When Na2SrGeS4 [R3c] is calculated with HSEsol, the mean atomic volume is 23 Å³ per atom. In the lab, it shows a volume of 23.15 Å³/atom (296 K, diffraction).
We ran PBE on Ag2GeS3 [Cmc21, no. 36] and found that its mean atomic volume is 23 Å³ per atom. Experimentally, it has a volume of 22.06 Å³/atom (diffraction).
When chromic fluoride [R-3c, no. 167] is calculated with optB86b-vdW, the mean atomic volume is 12 Å³ per atom.
When CsCl-type CsI [Pm-3m] is calculated with rev-vdW-DF2, the mean atomic volume is 47 Å³ per atom. Experimentally, it has a volume of 47.62 Å³/atom (diffraction).
We ran revPBE on rock-salt YbSe [Fm-3m] and found that its mean atomic volume is 26 Å³ per atom. As measured, it has a volume of 26.09 Å³/atom (diffraction).
When wurtzite magnesium telluride is calculated with vdW-DF2, the mean atomic volume is 36 Å³ per atom. In the lab, MgTe (P63mc) shows a volume of 33.00 Å³/atom (diffraction).
When alpha-tungsten(VI) chloride is calculated with HSE06+D3, the mean atomic volume is 25 Å³ per atom. As measured, it has a volume of 25.50 Å³/atom (diffraction).
When nantokite (copper monochloride) is calculated with PBEsol, the mean atomic volume is 18 Å³ per atom. Measurements on it find a volume of 19.90 Å³/atom (diffraction).
We ran optB86b-vdW on LaNi12B6 [Cmc21, no. 36] and found that its mean atomic volume is 10 Å³ per atom. Experiment gives it a volume of 10.37 Å³/atom (diffraction).
When AlB2-type yttrium diboride is calculated with revPBE, the mean atomic volume is 12 Å³ per atom. Experimentally, it has a volume of 12.12 Å³/atom (diffraction).
When Pd2ZrIn [Fm-3m] is calculated with vdW-DF2, the mean atomic volume is 20 Å³ per atom.
We ran optB88-vdW on Heusler Pd2ZrAl [Fm-3m, no. 225] and found that its mean atomic volume is 17 Å³ per atom.
We ran HSE06+D3 on alpha-gallium mononitride and found that its mean atomic volume is 11 Å³ per atom. In the lab, GaN (P63mc) shows a volume of 11.52 Å³/atom (diffraction).
When BGO (bismuth orthogermanate) is calculated with B3LYP, the mean atomic volume is 16 Å³ per atom. Measurements on it find a volume of 15.22 Å³/atom (diffraction).
We ran B3LYP on lithium calcium aluminium fluoride [P-31c, no. 163] and found that its mean atomic volume is 12 Å³ per atom. Experiment gives it a volume of 11.63 Å³/atom (diffraction).
We ran revPBE+D3 on La10OSe14 [I41/acd, no. 142] and found that its mean atomic volume is 26 Å³ per atom. In the lab, La10OSe14 (I41/acd) shows a volume of 26.70 Å³/atom (293 K, diffraction).
When paraelectric antimony sulphoiodide [Pnma, no. 62] is calculated with vdW-DF-cx, the mean atomic volume is 29 Å³ per atom. As measured, it has a volume of 29.73 Å³/atom (diffraction).
We ran r2SCAN+D4 on orthorhombic barium dibromide and found that its mean atomic volume is 34 Å³ per atom. In experiments on it, the volume is 33.90 Å³/atom (diffraction).
When NASICON-type RbTi2(PO4)3 is calculated with rev-vdW-DF2, the mean atomic volume is 13 Å³ per atom. Measurements on it find a volume of 12.97 Å³/atom (295 K, diffraction).
When DyCuGe [P63mc] is calculated with r2SCAN+D3, the mean atomic volume is 18 Å³ per atom.
When triclinic cupric tungstate is calculated with HSE06, the mean atomic volume is 11 Å³ per atom. In experiments on CuWO4 (P-1), the volume is 11.02 Å³/atom (diffraction).
We ran HSE06 on rocksalt thorium nitride and found that its mean atomic volume is 17 Å³ per atom. Experiment gives ThN (Fm-3m) a volume of 17.01 Å³/atom (diffraction).
We ran B3LYP on L21 Ni2VGa and found that its mean atomic volume is 12 Å³ per atom. Experiment gives it a volume of 12.23 Å³/atom (diffraction).
We ran PBE on corundum-type Mg4Ta2O9 and found that its mean atomic volume is 11 Å³ per atom. In experiments on it, the volume is 10.82 Å³/atom (diffraction).
When PbCu2O2 [C2/c, no. 15] is calculated with HSE06, the mean atomic volume is 16 Å³ per atom. Experimentally, PbCu2O2 (C2/c) has a volume of 15.08 Å³/atom (diffraction).
When alpha-lithium iodate is calculated with PBE, the mean atomic volume is 14 Å³ per atom. In the lab, it shows a volume of 13.44 Å³/atom (diffraction).
We ran r2SCAN on CsTmCdTe3 [Cmcm] and found that its mean atomic volume is 38 Å³ per atom. As measured, it has a volume of 36.54 Å³/atom (293 K, diffraction).
When Cr23C6 [Fm-3m, no. 225] is calculated with revPBE+D3, the mean atomic volume is 10 Å³ per atom. As measured, it has a volume of 10.41 Å³/atom (diffraction).
We ran PBE0 on CsCl-type TmCd [Pm-3m, no. 221] and found that its mean atomic volume is 25 Å³ per atom. Experimentally, TmCd (Pm-3m) has a volume of 24.21 Å³/atom (diffraction).
When akermanite dicalcium magnesium disilicate is calculated with r2SCAN, the mean atomic volume is 13 Å³ per atom. In experiments on it, the volume is 12.81 Å³/atom (300 K, diffraction).
When chromium heminitride [P-31m, no. 162] is calculated with r2SCANh, the mean atomic volume is 11 Å³ per atom. As measured, it has a volume of 9.97 Å³/atom (diffraction).
When D022 niobium trialuminide [I4/mmm, no. 139] is calculated with vdW-DF-cx, the mean atomic volume is 16 Å³ per atom.